First-principles data

Calculations on BaO10Pb3S2 (Cm, monoclinic) with PBEsol (remark: doubtful: it includes the strain energy of another functional's geometry) yield an E_f of -1.7 eV/atom.
With PBEsol, we obtain for aluminum substituting for zinc (Al_Zn) (site 3 of 3) in MgO2Zn (P3m1, trigonal) (1 in every 9 substituted) (remark: doubtful) an energy of substitution of -2.7 eV.
With PBE+D3, we obtain for In2SeTe (R3m, rhombohedral) an average volume per atom of 33 Å3/atom.
Calculations on a (10-10) slab of AuSn (~8 Å thick, outermost Sn replaced by Ag) with PBEsol yield a workfunction of 4.6 eV.
With revPBE, we obtain for As3GaIn5P3 (Cm, monoclinic) (remark: doubtful: it includes the strain energy of another functional's geometry) an E_f of -0.2 eV/atom.
With PBEsol, we obtain for BFe (Cmcm, orthorhombic) a density of states within about 0.2 eV of the Fermi energy of 0.786 states/eV per atom, a Fermi velocity averaged over the Fermi surface of 2.610 10⁵ m/s, a degree of spin polarisation around E_F of -50.45 % and a maximum local spin moment of 1.211 μ_B. When BFe (Pnma) is measured, the ordered moment is 1.1 μB (for Fe, 4 K, magnetisation).
Calculations on a (110) slab of θ-Al2O3 (C2/m, monoclinic) (8.6 Å thick layer) with PBE+D3(BJ) yield a CBM depth below vacuum of 3.2 eV. Experiment gives Al2O3 (phase not stated) an electron affinity of 1.35 eV.
With HSE06@PBE, we obtain for the (10-10) surface of wurtzite CdSe (P63mc) (14.9 Å film) a computed direct gap E_g,dir of 1.812 eV. Measurements on bulk CdSe (P63mc) find a band gap of 1.74 eV (300 K).
Calculations on a (001) slab of rock-salt FK (10.8 Å thick layer) with WC (remark: doubtful: it includes the strain energy of another functional's geometry) yield a surface energy per unit area of 0.2 J/m2.
Calculations on a (100) slab of MoN6Ti5 (C2/m, monoclinic) (8.9 Å thick layer) with r2SCAN yield a density of states within about 0.2 eV of the Fermi energy of 0.476 states/eV per atom.
Calculations on palladium substituting for iridium (Pd_Ir) (site 2 of 5) in Al8Co3Ir5 (Amm2, orthorhombic) (10% Pd-doped) with LDA yield an a-axis lattice constant of 2.927 Å, a lattice parameter b of 5.837 Å, a cell parameter along the c axis of 23.32 Å, an average nearest-neighbor distance at the 8-coordinate dopant site of 2.569 Å and a ΔV/V (per-atom volumes) of 0.272 %.
Calculations on C2SiZr (P63mc, hexagonal) (biaxially strained by +1% in the ordered crystal's own (0001) plane) with PBEsol yield a computed width of the largest electronic gap close to E_F of 0.828 eV and a computed gap between the highest occupied and lowest unoccupied levels of 0.828 eV.